Computed values

According to DFT (r2SCAN), BiSb [R3m] has a volume of 34 Å³/atom.
At the DFT (r2SCAN) level, GaPdRuTi [No. 119] shows a volume of 14 Å³/atom.
At the MS0 level, Ti2AgAl3 [P3m1] shows a volume of 17 Å³/atom.
According to optB88-vdW, SnTiSe2Te2 [No. 12] has a volume of 29 Å³/atom.
At the DFT-PBEsol level, Cu3Ag3O2 [P1] shows a volume of 13 Å³/atom.
According to DFT (LDA), YSF (yttrium fluorosulfide) [No. 187] has a volume of 16 Å³/atom. Measurements on YSF (P63/mmc) find a volume of 19.88 Å³/atom (diffraction).
According to r²SCAN+SOC, GaAlZn4Y6 [No. 12] has a volume of 23 Å³/atom.
At the DFT-PBEsol level, SrB2HfO6 [No. 167] shows a volume of 12 Å³/atom.